We ran G0W0@r2SCAN on Sr2TeCl2 (P-3m1) and found that its least direct gap by G0W0 from r2SCAN is 5.11 eV and its excess of the least direct gap over the band gap by G0W0 from r2SCAN is 0.09 eV. When tetragonal BPSe2S2 (P-4, No. 81) is calculated with G0W0@r2SCAN, the least direct gap by G0W0 from r2SCAN is 2.96 eV. When trigonal ZnSnCl6 (P312, No. 149) (start: r²SCAN) is calculated with G0W0@r2SCAN, the least direct gap by G0W0 from r2SCAN is 3.49 eV and the excess of the least direct gap over the band gap by G0W0 from r2SCAN is 0.00 eV. We ran G0W0@r2SCAN on trigonal Sr2SeCl2 (P-3m1, No. 164) and found that its least direct gap by G0W0 from r2SCAN is 5.72 eV and its excess of the least direct gap over the band gap by G0W0 from r2SCAN is 0.00 eV. When rhombohedral RbScO2 (R-3m, No. 166) is calculated with G0W0@r2SCAN, the least direct gap by G0W0 from r2SCAN is 6.20 eV and the excess of the least direct gap over the band gap by G0W0 from r2SCAN is 0.41 eV. We ran G0W0@r2SCAN on scheelite-type ZrGeO4 and found that its least direct gap by G0W0 from r2SCAN is 6.48 eV and its excess of the least direct gap over the band gap by G0W0 from r2SCAN is 0.15 eV. When tetragonal Cs2CdS2 (I4/mmm, No. 139) is calculated with G0W0@r2SCAN, the least direct gap by G0W0 from r2SCAN is 3.94 eV and the excess of the least direct gap over the band gap by G0W0 from r2SCAN is 0.00 eV. We ran G0W0@r2SCAN on orthorhombic NaCaVO4 (Cmcm, No. 63) and found that its least direct gap by G0W0 from r2SCAN is 6.45 eV and its excess of the least direct gap over the band gap by G0W0 from r2SCAN is 0.00 eV. We ran G0W0@r2SCAN on rhombohedral RhBO3 (R-3c, No. 167) (start: r²SCAN) and found that its least direct gap by G0W0 from r2SCAN is 2.81 eV and its excess of the least direct gap over the band gap by G0W0 from r2SCAN is 0.03 eV. When O3-NaCoO2 (R-3m, No. 166) (start: r²SCAN) is calculated with G0W0@r2SCAN, the least direct gap by G0W0 from r2SCAN is 2.88 eV and the excess of the least direct gap over the band gap by G0W0 from r2SCAN is 0.06 eV. We ran G0W0@r2SCAN on hexagonal BaBe3O4 (P-62c, No. 190) and found that its least direct gap by G0W0 from r2SCAN is 6.85 eV and its excess of the least direct gap over the band gap by G0W0 from r2SCAN is 0.11 eV. We ran G0W0@r2SCAN on Lu2O2S (P-3m1) and found that its least direct gap by G0W0 from r2SCAN is 4.78 eV and its excess of the least direct gap over the band gap by G0W0 from r2SCAN is 0.04 eV. Measurements on it find an optical gap of 4.48 eV (at an unstated temperature, by diffuse reflectance, on a powder). When rhombohedral MgSiF6 (R-3, No. 148) is calculated with G0W0@r2SCAN, the least direct gap by G0W0 from r2SCAN is 13.69 eV and the excess of the least direct gap over the band gap by G0W0 from r2SCAN is 0.00 eV. When trigonal AlAsO4 (P3_121, No. 152) is calculated with G0W0@r2SCAN, the least direct gap by G0W0 from r2SCAN is 8.07 eV and the excess of the least direct gap over the band gap by G0W0 from r2SCAN is 0.07 eV. When CdTe (start: r²SCAN) is calculated with G0W0@r2SCAN, the least direct gap by G0W0 from r2SCAN is 1.80 eV and the excess of the least direct gap over the band gap by G0W0 from r2SCAN is 0.00 eV. Measurements on it find a band gap of 1.45 eV (298 K). We ran G0W0@r2SCAN on monoclinic Li7AlTa2O10 (C2, No. 5) and found that its least direct gap by G0W0 from r2SCAN is 6.28 eV and its excess of the least direct gap over the band gap by G0W0 from r2SCAN is 0.02 eV.